Computed values

DFT-PBEsol run on Al5N3PAs (Imm2) finished: near-Fermi-level density of states (DOS, window half-width ≈ 0.2 eV) = 0.052 states/eV per atom
PBEsol+SOC run on BaIrPb (P4/nmm) finished: near-Fermi-level density of states (DOS, window half-width ≈ 0.2 eV) = 0.810 states/eV per atom
DFT-PBEsol run on Hf2Co6C (Fm-3m), treated as non-magnetic finished: near-Fermi-level density of states (DOS, window half-width ≈ 0.2 eV) = 0.972 states/eV per atom, energy relative to the ferromagnetically initialized state = 10.19 meV per Co atom
AM05 run on AuNiSn (P-62m) finished: near-Fermi-level density of states (DOS, window half-width ≈ 0.2 eV) = 0.576 states/eV per atom
SCAN+rVV10 run on Ag4Mg5In (P4/mmm) finished: near-Fermi-level density of states (DOS, window half-width ≈ 0.2 eV) = 0.263 states/eV per atom
rev-vdW-DF2 run on GeO (Pmma) finished: near-Fermi-level density of states (DOS, window half-width ≈ 0.2 eV) = 0.065 states/eV per atom
r²SCAN+rVV10 run on B1 LaS, same cell size and shape as ThS finished: near-Fermi-level density of states (DOS, window half-width ≈ 0.2 eV) = 0.493 states/eV per atom
DFT-PBEsol run on CrCu3 (Pmmn) finished: near-Fermi-level density of states (DOS, window half-width ≈ 0.2 eV) = 0.565 states/eV per atom, largest atomic spin magnetic moment = 2.903 μB
DFT-PBEsol run on LaPd3B (Pm-3m), same cell size and shape as EuPd3B finished: near-Fermi-level density of states (DOS, window half-width ≈ 0.2 eV) = 0.895 states/eV per atom
DFT-PBEsol run on L12 VCo3 finished: near-Fermi-level density of states (DOS, window half-width ≈ 0.2 eV) = 0.812 states/eV per atom, average electron speed at the Fermi level = 2.860 10⁵ m/s
DFT-HSE06 run on TaV5Rh2 (P-4m2), under biaxial strain of +1% in the (001) plane (remark: doubtful: the average over energy may be far from the value at the Fermi level itself, and can even change the other way) finished: near-Fermi-level density of states (DOS, window half-width ≈ 0.2 eV) = 0.304 states/eV per atom
DFT-r2SCAN run on Y3Ru2Pb (P4/mmm) finished: near-Fermi-level density of states (DOS, window half-width ≈ 0.2 eV) = 0.584 states/eV per atom
DFT (LDA) run on SbNiH6 (R-3), at p = 3 GPa finished: near-Fermi-level density of states (DOS, window half-width ≈ 0.2 eV) = 0.200 states/eV per atom
MN15-L run on Pd7Sn3 (C2/m), +3% biaxial strain in the (001) plane finished: near-Fermi-level density of states (DOS, window half-width ≈ 0.2 eV) = 0.376 states/eV per atom
DFT-HSE06 run on YCoGa5 (P4/mmm) finished: near-Fermi-level density of states (DOS, window half-width ≈ 0.2 eV) = 0.237 states/eV per atom
BLYP run on MgInSnSb (P4mm) finished: near-Fermi-level density of states (DOS, window half-width ≈ 0.2 eV) = 0.383 states/eV per atom, average electron speed at the Fermi level = 8.341 10⁵ m/s
revTPSS run on Zr2WTi2C5 (R3m), ε_[0001] = -1%, uniaxial finished: near-Fermi-level density of states (DOS, window half-width ≈ 0.2 eV) = 0.267 states/eV per atom
rev-vdW-DF2 run on Mn3Ge (Pm-3n) finished: near-Fermi-level density of states (DOS, window half-width ≈ 0.2 eV) = 1.569 states/eV per atom, electron spin polarization in an energy window around EF = 43.10 %, largest atomic spin magnetic moment = 0.704 μB; vs experiment: Mn3Ge (P63/mmc): ordered moment 2.5 μB (for Mn, roughly, at 100 K, by neutron diffraction, on a powder)
AM05 run on AgCu2GaTe4 (I-42m), under biaxial strain of +1% in the (001) plane finished: near-Fermi-level density of states (DOS, window half-width ≈ 0.2 eV) = 0.610 states/eV per atom
SCAN run on CoRh4 (I4/m), same cell size and shape as IrRh4 finished: near-Fermi-level density of states (DOS, window half-width ≈ 0.2 eV) = 1.265 states/eV per atom, electron spin polarization in an energy window around EF = -3.35 %, largest atomic spin magnetic moment = 2.264 μB
DFT-r2SCAN run on W2CoPt (Pmmm) finished: near-Fermi-level density of states (DOS, window half-width ≈ 0.2 eV) = 0.594 states/eV per atom, average electron speed at the Fermi level = 4.371 10⁵ m/s, electron spin polarization in an energy window around EF = 6.42 %, polycrystalline shear modulus in the Voigt-Reuss-Hill approximation = 119.7 GPa, E_VRH = 313.9 GPa, largest atomic spin magnetic moment = 1.256 μB
DFT-PBEsol run on RuCo3Ni3 (R3m) finished: near-Fermi-level density of states (DOS, window half-width ≈ 0.2 eV) = 1.343 states/eV per atom, electron spin polarization in an energy window around EF = -52.72 %, largest atomic spin magnetic moment = 1.714 μB
MN15-L run on CaCuFeGe2 (I-4m2), -1.2% biaxial strain in the (001) plane (remark: not the ground state) finished: near-Fermi-level density of states (DOS, window half-width ≈ 0.2 eV) = 0.437 states/eV per atom, electron spin polarization in an energy window around EF = -29.75 %, largest atomic spin magnetic moment = 3.090 μB
LAK run on RuCu2Al3 (P-3m1) finished: near-Fermi-level density of states (DOS, window half-width ≈ 0.2 eV) = 0.305 states/eV per atom